First-principles data

[optPBE-vdW] Mn2As, (110) film, about 8 Å thick, with Co for the outermost Mn (remark: doubtful): net magnetic moment = 0.6 μB/atom
[PBEsol+DMFT] CaMnSb₂ (P4/nmm, #129), (101) surface plane, 4.0 Å film (remark: not the ground state): computed band gap = 0.0 eV
[DFT-r2SCAN] open-framework Si (Si24): bulk modulus = 84 GPa; vs observed: bulk modulus = 91 GPa (powder, synchrotron X-ray diffraction in a diamond anvil cell)
[DFT-HSE06] MgMn₂O₈, 2D sheet: ionization energy = 9.4 eV
[DFT-HSE06] Mg2Ag2In (P4/mbm): computed band gap = 0.0 eV
[SOGGA] Ag₂AuGaF₆ (C2/m, #12), neutral Cu in an interstitial position (Cuᵢ), 30-atom cell: computed gap between filled and empty levels = 0.000 eV
[DFT-PBEsol] Sc₆AlN₇ (C2/m, #12), neutral N vacancy (V_N) (site 3 of 4), 42-atom cell, from the pure elements: formation energy = 3.6 eV
[MS0] MgZr₄Se₈ (C2/m, #12): density of states within about 0.4 eV of the Fermi level = 0.390 states/eV per atom
[DFT-HSE06] Sr₄SnO₆ (R3̄c, #167), Ga incorporated on the Sn sublattice (Ga_Sn), 1 in 4: substitution energy = 2.1 eV
[r²SCAN+rVV10] 9M-BaIrO₃, Sn incorporated on the Ir sublattice (Sn_Ir) (site 2 of 4), 1 in 6 (remark: doubtful: it includes the strain energy of another functional's geometry): substitution energy = -2.0 eV
[DFT-r2SCAN] Ca₃SbBr₃ (Pm3̄m, #221), neutral Br vacancy (V_Br), 28-atom cell: net spin moment of the cell = 1 μB, largest spin moment on one atom = 0.048 μB
[DFT-PBEsol] ZrTe₃, neutral Zr vacancy (V_Zr) in a sheet, 32-atom cell, Te-rich: formation energy = 1.5 eV
[DFT-HSE06] In₆AlP₅Sb₂ (P1, #1), neutral In vacancy (V_In) (site 1 of 6), 28-atom cell, from the pure elements (remark: doubtful: it includes the strain energy of another functional's geometry): formation energy = 3.3 eV
[HISS] Lu₂Zr₂O₇ (C2/m, #12), (110) surface plane, 5.4 Å film (remark: doubtful: it includes the strain energy of another functional's geometry): surface energy = 1.3 J/m2
[DFT-r2SCAN] In₅AlP₂As₄ (P3m1, #156), neutral As vacancy (V_As) (site 4 of 4), 48-atom cell: mean outward shift of the defect site's first shell of neighbours = -0.173 Å, largest shift of a host atom = 0.324 Å
[DFT-PBEsol] KTlCl₂ (R3m, #160), (112̄0) surface plane, 8.7 Å film: ionization energy = 5.5 eV
[LC-ωPBE] rock-salt MgSe (Fm-3m), C substituting for Se, 1 in 27: net spin moment of the cell = 2 μB, largest spin moment on one atom = 0.714 μB
[DFT-r2SCAN] RuNi₂Cu₂ (R3̄m, #166), (101̄1) surface plane, 6.6 Å film: density of states within about 0.2 eV of the Fermi level = 1.169 states/eV per atom
[r²SCAN+SOC] UO2 (Fm-3m), neutral U vacancy, 24-atom cell (remark: doubtful): density of states within about 0.4 eV of the Fermi level = 0.565 states/eV per atom
[DFT-PBEsol] Nowotny–Juza LiZnAs, (110) surface plane, 12.5 Å film: computed smallest direct gap = 0.835 eV; vs observed: bulk LiZnAs (F-43m): band gap = 1.51 eV (300 K, optical absorption edge)
[DFT-PBEsol] Ba3Bi4O12 (Im-3), neutral Bi interstitial, 38-atom cell: density of states within about 0.4 eV of the Fermi level = 0.085 states/eV per atom
[HSE12s] K₂VCl₃F (Immm, #71), (010) surface plane, 4.9 Å film (remark: not the ground state): ionization energy = 5.2 eV
[DFT-r2SCAN] LiAuS₂ (C2/m, #12): volume = 19 Å³/atom
[MACE-MPA-0 (machine-learned potential)] Tl₂LiMnH₆ (P3̄m1, #164): shear modulus (Hill average) = 6.05 GPa, Young's modulus (Hill average) = 16.05 GPa, elastic constant C11 = 24.56 GPa, elastic constant C12 = 14.55 GPa, elastic constant C13 = -0.37 GPa, elastic constant C33 = 65.98 GPa
[mBEEF] LaPrAg₂O₅ (Cm, #8): computed band gap = 0.0 eV
[DFT-r2SCAN] Nb₅Se₂ (I4/mmm, #139), 2D sheet, 2 layers: density of states within about 0.2 eV of the Fermi level = 0.700 states/eV per atom
[DFT-PBEsol] MnAu₃, slab model of the (0001) surface, about 9 Å thick, with Cu for the outermost Au: mean distance to the nearest neighbour = 2.587 Å, height between the outermost atoms = 6.703 Å, distance from a replaced site to the nearest atom of the rest of the film = 2.606 Å
[r²SCAN+rVV10+SOC] IrCuAl₂ (Fm3̄m, #225), neutral Al vacancy (V_Al), 32-atom cell: density of states within about 0.4 eV of the Fermi level = 0.356 states/eV per atom
[DFT-HSE06] PtCuAl₄ (C2/m, #12), (100) surface plane, 13.4 Å film (remark: doubtful: it includes the strain energy of another functional's geometry): surface energy = 1.3 J/m2
[DFT-r2SCAN] Sr6Rh2Ag (P-31m), (11-20) surface, 7.4 Å film (remark: doubtful): density of states within about 0.2 eV of the Fermi level = 0.602 states/eV per atom
[DFT-HSE06] TaPd (P4/nmm), In substituting for Pd, 1 in 16: density of states within about 0.4 eV of the Fermi level = 0.453 states/eV per atom
[DFT-r2SCAN] ordered Zr₀.₅Ti₀.₅AsTe (Imm2, #44), (100) surface plane, 5.4 Å film (remark: doubtful: it includes the strain energy of another functional's geometry): surface energy = 0.9 J/m2